crystal, symmetry, system, theory, volume per atom [Å³/atom], observed
ordered In0.5Al0.5Te, #140, initialized in the I4/mcm phase, DFT-PBEsol, 28.9, -
Cr4GeC2As, #187, -, MACE-MPA-0 (machine-learned potential), 11.1, -
Ag3CuSe2, R32, -, vdW-DF-C09, 20.9, -
Cs2TlBr3, #71, -, DFT-PBEsol, 42.4, -
LuNi4Ga2Al, R-3m, -0.5% biaxial strain in the (10-10) plane, DFT (r2SCAN), 13.6, -
Pd4Ag5, #12, -, PET-MAD-S 1.6 (machine-learned potential), 16.2, -
Ga3NAs2, #119, -, PET-OMAD-S (machine-learned potential), 18.3, -
Au2CuSbS4, I-42m, -, DFT-PBEsol, 21.6, -
CdMgSTe, I-4m2, at 6 GPa, DFT-PBEsol, 20.9, -
TiTa4Mo, #216, -, vdW-DF2, 19.7, -
C4H5N3O2, #1, -, HSE06+D3, 9.6, "volume 9.69 Å³/atom (105 K, diffraction)"
Nb2TaAl, P4/mmm, -, rSCAN, 17.4, -